{"formula": "Cr", "sg": "Im-3m, cubic", "experiment": "volume 11.99 Å³/atom (diffraction)", "xc": "optB88-vdW", "volume [Å³/atom]": 12}
{"formula": "chalcopyrite AgGaSe2", "sg": "I-42d", "experiment": "volume 24.26 Å³/atom (diffraction)", "xc": "vdW-DF3-opt2", "volume [Å³/atom]": 25}
{"formula": "In(OH)3", "sg": "R-3, rhombohedral", "xc": "HSEsol", "volume [Å³/atom]": 9}
{"formula": "L12 PtCu3", "xc": "HSEsol", "volume [Å³/atom]": 12}
{"formula": "KH3Se2O6", "sg": "Pbcn", "xc": "DFT-HSE06", "volume [Å³/atom]": 14}
{"formula": "B2 TmAu", "experiment": "volume 21.73 Å³/atom (diffraction)", "xc": "OFR2", "volume [Å³/atom]": 21}
{"formula": "L21 Fe2MnSi", "experiment": "volume 10.92 Å³/atom (diffraction)", "xc": "optB88-vdW", "volume [Å³/atom]": 11}
{"formula": "Laves phase CsBi2", "xc": "MS2", "volume [Å³/atom]": 37}
{"formula": "CuAl2O4", "sg": "Fd-3m, cubic", "experiment": "volume 9.33 Å³/atom (diffraction)", "xc": "PBE0", "volume [Å³/atom]": 9}
{"formula": "Ba2YbTaO6", "sg": "Fm-3m", "experiment": "volume 14.77 Å³/atom (diffraction)", "xc": "PBE+D3", "volume [Å³/atom]": 15}
{"formula": "Pb4Ga4GeS12", "sg": "P-421c", "experiment": "volume 23.43 Å³/atom (293 K, diffraction)", "xc": "rVV10", "volume [Å³/atom]": 24}
{"formula": "rhombohedral B4C", "xc": "vdW-DF-cx", "volume [Å³/atom]": 7}
{"formula": "Nb4AlC3 MAX phase", "xc": "revPBE", "volume [Å³/atom]": 13}
{"formula": "B1 PbS", "experiment": "volume 25.86 Å³/atom (120 K, diffraction)", "xc": "r2SCAN-L", "volume [Å³/atom]": 27}
{"formula": "Ti2SnC MAX phase", "xc": "optB88-vdW", "volume [Å³/atom]": 15}
{"formula": "orthorhombic CuGeO3", "sg": "Pmma", "experiment": "volume 11.98 Å³/atom (diffraction)", "xc": "r2SCAN+U+rVV10", "volume [Å³/atom]": 12}
{"formula": "euclase (BeAlSiO4(OH))", "experiment": "volume 8.67 Å³/atom (diffraction)", "xc": "SCAN", "volume [Å³/atom]": 9}
{"formula": "Rb2CO3", "sg": "P21/c, monoclinic", "experiment": "volume 17.97 Å³/atom (diffraction)", "xc": "RPBE", "remark": "it relaxed far from the starting structure", "volume [Å³/atom]": 21}
{"formula": "TlPbI3", "sg": "Cmcm, orthorhombic", "experiment": "volume 40.81 Å³/atom (diffraction)", "xc": "DFT (LDA)", "volume [Å³/atom]": 38}
{"formula": "Cs3Cu2I5", "sg": "Pnma, orthorhombic", "experiment": "volume 42.61 Å³/atom (diffraction)", "xc": "BEEF-vdW", "volume [Å³/atom]": 47}
{"formula": "skutterudite RhAs3", "experiment": "volume 18.86 Å³/atom (diffraction)", "xc": "HSEsol", "volume [Å³/atom]": 18}
{"formula": "CsTbCdSe3", "sg": "Cmcm, orthorhombic", "experiment": "volume 31.23 Å³/atom (153 K, diffraction)", "xc": "rev-vdW-DF2", "volume [Å³/atom]": 31}
{"formula": "TiS3", "sg": "P21/m", "experiment": "volume 18.12 Å³/atom (293 K, diffraction)", "xc": "DFT-PBE", "volume [Å³/atom]": 21}
{"formula": "Tl6SI4", "sg": "P4/mnc", "experiment": "volume 36.69 Å³/atom (293 K, diffraction)", "xc": "rVV10", "volume [Å³/atom]": 38}
{"formula": "Ni2TiIn", "sg": "Fm-3m, cubic", "xc": "r2SCANh", "volume [Å³/atom]": 14}
{"formula": "orthorhombic CaCl2", "sg": "Pnnm", "experiment": "volume 28.09 Å³/atom (diffraction)", "xc": "DFT-PBEsol", "volume [Å³/atom]": 27}
{"formula": "rock-salt CaSe", "sg": "Fm-3m, cubic", "xc": "LAK", "volume [Å³/atom]": 27}
{"formula": "ScAg2", "sg": "I4/mmm", "xc": "DFT-r2SCAN", "volume [Å³/atom]": 19}
{"formula": "K3SmAs2S8", "sg": "C2/c, monoclinic", "experiment": "volume 27.49 Å³/atom (220 K, diffraction)", "xc": "optB88-vdW", "volume [Å³/atom]": 27}
{"formula": "B2S3-I", "experiment": "volume 20.04 Å³/atom (diffraction)", "xc": "BLYP", "remark": "it relaxed far from the starting structure", "volume [Å³/atom]": 54}
{"formula": "InAlP2", "sg": "I-42d, tetragonal", "xc": "r2SCAN+rVV10", "volume [Å³/atom]": 23}
{"formula": "CaZn2", "sg": "Imma, orthorhombic", "xc": "revPBE", "volume [Å³/atom]": 22}